DFT results

According to GGA-PBEsol, La<sub>2</sub>AgIn<sub>3</sub> in #156 (at 1.5 GPa) (remark: without LO-TO splitting) has a highest-frequency Γ mode without LO–TO splitting of 163 cm-1. At the GGA-PBEsol level, Pb<sub>3</sub>Hg<sub>2</sub>Se<sub>5</sub> in #160 (remark: without LO-TO splitting) shows a highest-frequency Γ mode without LO–TO splitting of 174 cm-1. At the HSE03 level, CaPdGa2Ge in I4mm (remark: without LO-TO splitting) shows a highest-frequency Γ mode without LO–TO splitting of 234 cm-1. According to PET-OMat-S (machine-learned potential), Rb<sub>2</sub>SnBrI<sub>3</sub> in #71 (remark: without LO-TO splitting) has a highest-frequency Γ mode without LO–TO splitting of 89 cm-1. According to PET-OMat-S (machine-learned potential), V<sub>2</sub>Pd<sub>8</sub>NiRu in #12 (+2.4% uniaxial strain along [010]) (remark: without LO-TO splitting) has a highest-frequency Γ mode without LO–TO splitting of 230 cm-1. At the Hartree-Fock level, Lu2In3Ga3N8 in P3m1 (remark: without LO-TO splitting) shows a highest-frequency Γ mode without LO–TO splitting of 783 cm-1. According to r2SCAN+D3(BJ), 2H-tungsten diselenide (+3% shear strain between [11-20] and [0001]) (remark: without LO-TO splitting) has a highest-frequency Γ mode without LO–TO splitting of 311 cm-1. In the lab, unstrained WSe2 (P63/mmc) shows a highest zone-centre phonon of 310 cm⁻¹ (resonant Raman scattering). At the HSE12 level, LuCoC<sub>2</sub> in #38 (remark: doubtful: the differences between the cells may be largely numerical noise or rounding; without LO-TO splitting) shows a highest-frequency Γ mode without LO–TO splitting of 1398 cm-1. According to HSE, ordered AlAs<sub>0.5</sub>Sb<sub>0.5</sub> in #115 (+2.4% biaxial strain in the (001) plane, other dimensions held) (remark: without LO-TO splitting) has a highest-frequency Γ mode without LO–TO splitting of 348 cm-1. At the HSE level, ZrRh<sub>3</sub>B in #221 (remark: without LO-TO splitting) shows a highest-frequency Γ mode without LO–TO splitting of 549 cm-1. According to DFT-LDA, BaBi<sub>2</sub>Te<sub>4</sub> in #166 (remark: without LO-TO splitting) has a highest-frequency Γ mode without LO–TO splitting of 146 cm-1. At the r²SCAN level, CaIrRhO<sub>6</sub> in #149 (remark: without LO-TO splitting) shows a highest-frequency Γ mode without LO–TO splitting of 666 cm-1.